Simulation summary

crystal  space group  system  observed  method  remark  result
LaPd3P2  C2/m  -  -  r2SCAN  -  elongation of the equilibrium crystal shape 1.02; Wulff shape flatness 1.029; Wulff area ratio A_{hkl}/A_total for the dominant form 41 %; weighted surface energy of the Wulff shape 1.06 J m-2; energy of formation for a particle 5 nanometres in size -0.847 eV/atom; equilibrium morphology sphericity 0.91
Cu2HgSnTeS3  Cm  -  -  the study of doping limits (r2SCAN, against HSE06's band edges)  -  n-type doping limit below the CBM -0.19 eV; p-type doping limit above the VBM 0.03 eV
Cu2InAlSeS3  P1  Ge substituting for S  -  the study of a defect (r2SCAN, against HSE06's band edges)  -  defect formation energy for a midgap Fermi level, minimized over the allowed atomic chemical potentials 2.19 eV; E_form (lowest-energy defect site, midgap EF, growth conditions favouring the defect) 2.18 eV
Ti3SiC  Cmcm  (011) surface  -  r2SCAN  -  E_vac − EF 3.83 eV
Pb3ZrTi2O9  Pmm2  -  -  G0W0 from r2SCAN (with r2SCAN's spin-orbit coupling added)  -  calculated G0W0+SOC direct band gap 4.00 eV; calculated minimum direct gap minus fundamental gap from G0W0 with spin-orbit coupling 0.27 eV
rhombohedral aluminum carbide  R-3m  -  -  G0W0 from r2SCAN  -  calculated direct–fundamental quasiparticle gap difference (G₀W₀, electron–hole interaction neglected) 0.72 eV
K2NiF4-type barium orthoplumbate  -  (001)-oriented surface  -  r2SCAN  -  surface energy 0.63 J m-2
Ag  Fm-3m  (100) surface  Ag (Fm-3m): mean surface energy 1.12 J/m² (at the melting point)  r2SCAN  -  surface energy 1.01 J m-2
Pt5Be4Cd  P4/mmm  (001)-oriented surface  -  r2SCAN  -  surface energy 1.32 J m-2
Sc4In2O9  P-3c1  -  -  r2SCAN  -  enthalpy of formation -3.15 eV/atom
HoPd3S4  Pm-3n  (211)-oriented surface  -  r2SCAN  -  E_vac − EF 5.04 eV
Sb5Se5S2  C2/m  -  -  r2SCAN+rVV10  -  mass per unit volume 5.47 g/cc; energy relative to competing phases 87 meV atom⁻¹; E_coh 3.01 eV/atom; total density of states (TDOS) at EF 0.19 per eV per atom
ErCuS2  Pnma  -  volume 20.58 Å³/atom (diffraction)  r2SCAN+rVV10  -  mean atomic volume 19.9 Å3/atom
NbGeSb  P4/nmm  (001)-oriented surface, slab: large  -  r2SCAN  -  CH3 adsorption energy (r2SCAN) 0.44 eV
Sc4Pt3Zn  R-3m  -  -  r2SCAN  -  mass per unit volume 9.65 g/cc; energy relative to competing phases 8 meV atom⁻¹; E_coh 5.43 eV/atom; total density of states (TDOS) at EF 0.60 per eV per atom
ThBe2  P6/mmm  (11-22)-oriented surface  -  r2SCAN+rVV10  perhaps lowered by a distortion  surface energy 1.42 J m-2
La3Ni3Zn  Cmcm  (021)-oriented surface, no spin  -  r2SCAN  -  E_vac − EF 2.55 eV
Mg2ZnO3  Cmc2_1  -  -  HSE06  -  electron Fermi-surface complexity factor calculated with the HSE06 hybrid functional 1; minimum eigenvalue of the electron effective mass tensor at the HSE06 level 0.35 m₀; me* (HSE06, heaviest direction) 0.35 m₀; assured electron Fermi-surface complexity factor Nv*K* at the HSE06 level 1; assured conduction-band density of states effective mass at the HSE06 level 0.35 m₀; min[E_CB2(k) − E_CB1(k)] for k near the CBM (HSE06, up to 5 eV) 4.57 eV
LaIn8Ga16Al7O48  C2  -  -  r2SCANh  -  enthalpy of formation -2.31 eV/atom
Zr3As  P4_2/n  (120)-oriented surface  -  r2SCAN+rVV10  -  E_vac − EF 3.62 eV
Sr24ZnIr7O48  P-1  -  -  r2SCAN  -  modulus of rigidity 44 GPa; E-modulus 115 GPa
MnCo3Ge2  P-3m1  -  -  r2SCAN  -  majority-minus-minority spin polarisation of the current 87 %; minimum plasma frequency over all directions 3.98 eV; largest principal value of the plasma frequency tensor 4.74 eV; resistivity scaling figure of merit ρ0 × λ 14.3 10⁻¹⁶ Ω m²; product of bulk resistivity and mean free path along the most favourable axis 12.7 10⁻¹⁶ Ω m²; ρλ along the worst axis 18.9 10⁻¹⁶ Ω m²
Ba2InNbO6 (barium indium niobate)  Fm-3m  (210)-oriented surface  -  r2SCAN  -  surface energy 1.30 J m-2
C4S2F12  P21/c  (001) surface  -  r2SCAN+rVV10  -  surface energy 0.12 J m-2
inverse trirutile Cr2WO6  -  -  -  r2SCAN+U  -  ΔG_OH* 1.02 eV; O₂ evolution overvoltage 0.50 V; ΔG(OH* → O*) 1.28 eV
Ni2In-type calcium fluoride  -  -  CaF2 (Fm-3m): band gap 12.0 eV (298 K)  HSE06  -  calculated VBM–CBM gap 8.32 eV
Zn8Ta7O24(AsO4)  Cm  -  -  r2SCANh  -  calculated VBM–CBM gap 5.01 eV
N-phase sodium niobate  -  -  NaNbO3 (Pbcm): smallest direct gap 4.45 eV (295 K, spectroscopic ellipsometry)  HSE06  -  calculated minimum direct energy gap 4.30 eV
Ta3Ru5B2  P4/mbm  -  -  PBEsol  -  mean atomic volume 13.1 Å3/atom
K3Os2O8  C2/m  -  -  r2SCAN  -  mean atomic volume 17.0 Å3/atom
Y2Ti2O5S2  I4/mmm  -  band gap 1.9 eV (Ruddlesden-Popper type layered perovskite, tetragonal, powder, UV-vis diffuse reflectance spectroscopy)  HSE06  -  calculated minimum direct energy gap 1.98 eV; calculated energy gap including spin-orbit interaction 1.93 eV; mass per unit volume 4.30 g/cc; energy relative to competing phases -37 meV atom⁻¹
Ba2RhCu  P6_3/mmc  -  -  r2SCAN+rVV10  -  mean atomic volume 34.5 Å3/atom